First-principles data

Nb$_7$Co$_6$ in No. 166, uniaxial strain ε = +0.5% along [11-20] by PBEsol -> V/N 13.8 Å^3/atom
LiMgNiPb in No. 216 by r2SCAN -> V/N 16.3 Å^3/atom
As$_4$Te$_3$ in No. 166, (0001) in-plane biaxial strain of -1.6% by PET-OMAD-S (machine-learned potential) (remark: doubtful: it relaxed to a cell whose proportions differ from the given one's by over 8%) -> V/N 24.6 Å^3/atom
Cu3SbS4 in Amm2, Imm2 order by PBEsol (remark: doubtful: a label or description may not fit the structure that was computed) -> V/N 18.3 Å^3/atom [experiment: Cu3SbS4 (I-42m): volume = 19.49 Å³/atom (diffraction)]
NpCo$_2$ in No. 166 by PBEsol -> V/N 13.0 Å^3/atom [experiment: NpCo2 (Fd-3m): volume = 14.56 Å³/atom (diffraction)]
Co$_4$PdNi in No. 8 by EAM (force field) -> V/N 11.9 Å^3/atom
K$_2$CN$_2$ in No. 139 by r2SCAN -> V/N 24.3 Å^3/atom
YSc$_3$In$_2$N$_6$ in No. 38 by PBEsol -> V/N 12.2 Å^3/atom
UPtAs$_2$ in No. 129 by PBEsol -> V/N 18.1 Å^3/atom
YB$_6$ in No. 221 by rVV10 -> V/N 9.8 Å^3/atom
La$_2$TaNbO$_8$ in No. 5, (100) in-plane biaxial strain of +1.6% by HSE06 -> V/N 14.0 Å^3/atom
Sn$_3$SiC in No. 46, at a pressure of 2 GPa by PBEsol -> V/N 19.7 Å^3/atom
NbNi$_6$Ge$_6$ in No. 191 by MACE-MPA-0 (machine-learned potential) -> V/N 13.5 Å^3/atom
NpFe2 in Fd-3m by PET-OMat-S (machine-learned potential) -> V/N 13.6 Å^3/atom [experiment: volume = 15.19 Å³/atom (diffraction)]
HgCd$_3$Se$_2$Te$_2$ in No. 160, (10-10) in-plane biaxial strain of -1% by Stillinger-Weber (force field) -> V/N 30.3 Å^3/atom
HfZr7C4O in R3m by PBEsol -> V/N 15.2 Å^3/atom
Hf$_3$Zr$_2$VN$_6$ in No. 156, (0001) in-plane biaxial strain of +2% by r2SCAN -> V/N 11.6 Å^3/atom
Cu$_3$AlS$_4$ in No. 121 by PBEsol -> V/N 17.5 Å^3/atom
Mn$_2$IrCo$_2$CuAl$_2$ in No. 115, P-4m2 ordering, 67% unlike pairs by PBEsol -> V/N 12.2 Å^3/atom
PdIn in No. 221 by MACE-MPA-0 (machine-learned potential) -> V/N 17.8 Å^3/atom
FeC$_4$O$_4$ in No. 72, uniaxial strain ε = +2% along [100] by rev-vdW-DF2 -> V/N 14.3 Å^3/atom
MgTiZn in P4/nmm by r²SCAN+rVV10 -> V/N 17.3 Å^3/atom
PdNi$_6$ in No. 12 by PET-OMat-S (machine-learned potential) -> V/N 11.5 Å^3/atom
Mo$_2$Cr$_3$C$_2$ in No. 12, uniaxial strain ε = +1.2% along [100] by r2SCAN -> V/N 10.5 Å^3/atom
infinite-layer SrCuO2 in P4/mmm, -3.6% biaxial strain in the (100) plane by MACE-MPA-0 (machine-learned potential) -> V/N 12.9 Å^3/atom
SrY4Ag5 in P4/mmm by PET-OMat-S (machine-learned potential) -> V/N 25.3 Å^3/atom
W3Pt in Pm-3n by r²SCAN-L -> V/N 15.9 Å^3/atom
C$_2$As$_2$O$_6$S$_2$ in No. 15, at a pressure of 6 GPa by r²SCAN+D4+SOC -> V/N 13.1 Å^3/atom
BaSr$_3$O$_4$ in No. 221 by r2SCAN -> V/N 18.3 Å^3/atom
Sc4NiPd2Zn in R-3m by r2SCAN -> V/N 17.5 Å^3/atom
Cu$_2$GaAlO$_4$ in No. 164, (0001) in-plane biaxial strain of -0.8% by LDA -> V/N 10.0 Å^3/atom
In4Al2P3Sb2As in R3, -0.75% biaxial strain in the (10-10) plane by PBEsol -> V/N 26.5 Å^3/atom